We ran r2SCAN meta-GGA on the Y-Sc-Au-Ga compound YScAu4Ga2 (R-3m) and found that its 450 nm reflectance is 50 %, its 550 nm reflectance is 62 %, its 633 nm reflectance is 72 % and its 650 nm reflectance is 73 %.
We ran r2SCAN+rVV10 shifted to the HSE06 gap on ZnSiF6·6H2O (R-3) and found that its refractive index perpendicular to the c axis at 589 nm is 1.41 and its refractive index along the c axis at 589 nm is 1.42. In experiments on ZnSiF6·6H2O (R-3), the refractive index is 1.386 (hexagonal, single crystal, at 486.1 nm, in the basal plane) and the refractive index is 1.3956 (trigonal, I6_1 type, at 589 nm, along c).
When columbite titania is calculated with r2SCAN meta-GGA, the electric field gradient (EFG) Vzz at titanium nuclei is 2.93 ×10²¹ V/m², the asymmetry parameter η of the Ti EFG tensor is 0.30, the absolute value of eQV_zz/h at the titanium nucleus is 17.5 MHz, the highest Ti NQR frequency is 3.72 MHz, the electric field gradient (EFG) Vzz at oxygen nuclei is -2.96 ×10²¹ V/m² and the asymmetry parameter η of the O EFG tensor is 0.56. When TiO2 (I41/amd) is measured, the quadrupole coupling is 4.79 MHz (for Ti, for ⁴⁹Ti, at room temperature, by nuclear magnetic resonance, on a powder). When TiO2 (P42/mnm) is measured, the field gradient asymmetry is 0.19 (for Ti, at room temperature, by nuclear magnetic resonance, on a powder).
When Ag3HfS4 (silver hafnium sulfide) (P-43m) is calculated with r2SCAN+rVV10, the Im ε_inter at ħω = 3 eV is 1.1 and the Im ε_inter at ħω = 5 eV is 4.8.
We ran r2SCAN meta-GGA on AgRhSe2 (P63/mmc) and found that its electron mass m* in the basal (ab) plane is 0.28 m0 and its electron m* (∥ c) is 0.23 m0.
We ran r2SCAN meta-GGA on NiPt8Al2 (C2/m) and found that its N(EF) including spin-orbit coupling is 0.73 per eV per atom and its binding energy per atom relative to free atoms (SOC included) is 5.28 eV/atom.
When Y3GaN2 (yttrium gallium nitride) (P6_3/mmc) is calculated with r2SCAN meta-GGA, the colour parameter L* is 70, the CIELAB a* (+ red, − green) is 5, the CIE b* is 12 and the C* is 13.
We ran r2SCAN meta-GGA on Cu2HgGeTeS3 (Cm) and found that its second-order elastic constant C11 is 118 GPa, its second-order elastic constant C12 is 33.7 GPa, its second-order elastic constant C13 is 55.5 GPa, its second-order elastic constant C22 is 104 GPa, its second-order elastic constant C23 is 58.4 GPa and its second-order elastic constant C33 is 87.0 GPa.
When Li2Tl3Br5 (lithium thallium bromide) (Immm) is calculated with r2SCAN+rVV10, the me* (DOS) is 1.3 m0, the Nc at 300 K is 3.7e+19 cm^-3, the energy offset of the second conduction band from the first is 0.07 eV, the hole effective mass mp* is 0.78 m0, the valence-band density-of-states effective mass is 1.5 m0 and the Nv at 300 K is 4.4e+19 cm^-3.
When C19H10O3 (P-1) is calculated with r2SCAN+rVV10, the E above hull is 233 meV per atom, the E_coh is 5.68 eV/atom and the ρ is 1.59 g/cm³.
When Ba5Mo2O10 (barium molybdenum oxide) (Cc) is calculated with HSE06 hybrid DFT, the theoretical minimum direct band gap is 1.88 eV.
When the Mg-Ir-Al compound Mg2IrAl3 (P6_3/mmc) is calculated with r2SCAN meta-GGA, the ħω_p (intraband, unscreened) is 4.56 eV, the lowest unscreened intraband plasma energy over electric-field directions is 4.09 eV, the position of the lowest plasmon resonance is 16.84 eV, the solar energy absorption of an opaque layer is 41 %, the fraction of daylight transmitted by a 10-nm-thick film is 21 % and the spectral width of the hyperbolic regime is 0.00 eV.
When Ca2PdZn (P4/mmm) is calculated with r2SCAN meta-GGA, the formation energy is -0.42 eV/atom.
When Zn3GaAlSe6 (zinc gallium aluminum selenide) (R3) is calculated with r2SCAN meta-GGA, the effective mass of holes in the a–b plane is 3.3 m0 and the hole mass parallel to the c-axis is 0.46 m0.
When ordered Zr0.5Ti0.5As0.5P0.5 (P6_3mc) is calculated with r2SCAN meta-GGA, the 450 nm reflectance is 45 %, the 550 nm reflectance is 49 %, the 633 nm reflectance is 50 % and the 650 nm reflectance is 51 %.
When SrMgPdGa (R3m) is calculated with r2SCAN meta-GGA, the Im ε_inter at ħω = 0.5 eV is 23, the Im ε_inter at ħω = 0.75 eV is 36, the Im ε_inter at ħω = 1 eV is 31, the Im ε_inter at ħω = 1.25 eV is 29, the Im ε_inter at ħω = 1.5 eV is 15 and the Im ε_inter at ħω = 2 eV is 9.9.
When Ni5Ga3Si2 (nickel gallium silicide) (Cmcm) is calculated with r2SCAN meta-GGA, the Im ε_inter at ħω = 0.5 eV is 48, the Im ε_inter at ħω = 0.75 eV is 36, the Im ε_inter at ħω = 1 eV is 31, the Im ε_inter at ħω = 1.25 eV is 23, the Im ε_inter at ħω = 1.5 eV is 16 and the Im ε_inter at ħω = 2 eV is 12.
We ran r2SCAN meta-GGA on the La-Sc-Zr compound LaSc6Zr2 (P-6m2) and found that its intraband plasma frequency is 2.72 eV, its √⟨v_F²⟩ is 2.56 ×10⁵ m/s, its ρ0 × λ is 18.5 ×10⁻¹⁶ Ω m², its ωp,min is 0.96 eV, its largest principal plasma frequency is 3.26 eV and its ρλ product along the best axis is 13.1 ×10⁻¹⁶ Ω m².
When MnSb2S4 (C2/m) is calculated with r2SCAN+rVV10 shifted to the HSE06 gap, the refractive index at 589 nm in a direction 51° from the a axis is 2.93, the n at 589 nm along the indicatrix axis 33° from the crystallographic c axis is 3.35 and the n(589 nm, E nearly ⊥ ac) is 3.39.
We ran r2SCAN meta-GGA on AuP3 (Pmmn) and found that its mean Bader charge on gold atoms is -0.14 e and its mean Bader charge on phosphorus atoms is 0.05 e.
We ran r2SCAN meta-GGA on Ca3Au9Zn2 (Immm) and found that its formation energy is -0.55 eV/atom.
We ran r2SCAN+rVV10 on BaMnSb2 (I4/mmm) and found that its absolute value of eQV_zz/h at the manganese nucleus is 8.34 MHz and its highest Mn NQR frequency is 2.50 MHz.
We ran r2SCAN meta-GGA on the V-Mo-Co compound V6Mo5Co (Immm) and found that its magnetic moment at the Co site is 1.21 μ_B.
When La4BiSb2N2 (C2/m) is calculated with r2SCAN+rVV10, the electric field gradient (EFG) Vzz at bismuth nuclei is 123 ×10²¹ V/m², the asymmetry parameter η of the Bi EFG tensor is 0.25, the absolute value of eQV_zz/h at the bismuth nucleus is 1250 MHz, the highest Bi NQR frequency is 207 MHz, the electric field gradient (EFG) Vzz at antimony nuclei is -19.1 ×10²¹ V/m² and the asymmetry parameter η of the Sb EFG tensor is 0.50.
When LaMg2PtIn (I4mm) is calculated with r2SCAN meta-GGA, the density of states at the Fermi energy is 0.51 per eV per atom.
We ran r2SCAN with spin–orbit coupling on the Mn-W-Al compound Mn2WAl (Fm-3m) and found that its local orbital moment on Mn for spin quantisation along the a axis is 0.019 μ_B and its local orbital moment on W for spin quantisation along the a axis is -0.029 μ_B.
We ran HSE06 hybrid DFT on diphosphorus tetroxide (C2/c) and found that its theoretical bandgap energy is 5.63 eV.
When indium(II) telluride (C2/m) is calculated with HSE06 hybrid DFT, the theoretical minimum direct band gap is 1.38 eV, the theoretical band gap with SOC is 1.29 eV and the theoretical minimum direct band gap with spin-orbit coupling is 1.29 eV. Experimentally, InTe (I4/mcm) has a band gap of 0.22 eV (polycrystal, optical absorption).
We ran r2SCAN+rVV10 on NaPbBi (Cmc21) and found that its Im ε_inter at ħω = 0.5 eV is 3.8, its Im ε_inter at ħω = 0.75 eV is 3.8, its Im ε_inter at ħω = 1 eV is 4.6, its Im ε_inter at ħω = 1.25 eV is 18, its Im ε_inter at ħω = 1.5 eV is 35 and its Im ε_inter at ħω = 2 eV is 25.
When the Ni-Ti-Sn compound Ni2TiSn (P6_3/mmc) is calculated with r2SCAN meta-GGA, the colour parameter L* is 79, the CIELAB a* (+ red, − green) is 0.00, the CIE b* is 1 and the C* is 1.
We ran HSE06 hybrid DFT on the Ca-Au-Bi compound Ca3Au2Bi (P-3m1) and found that its theoretical bandgap energy is 0.00 eV.
We ran r2SCAN meta-GGA on Zr6Sb2N (C2/m) and found that its Im ε_inter at ħω = 0.5 eV is 51, its Im ε_inter at ħω = 0.75 eV is 32, its Im ε_inter at ħω = 1 eV is 27, its Im ε_inter at ħω = 1.25 eV is 26, its Im ε_inter at ħω = 1.5 eV is 27 and its Im ε_inter at ħω = 2 eV is 22.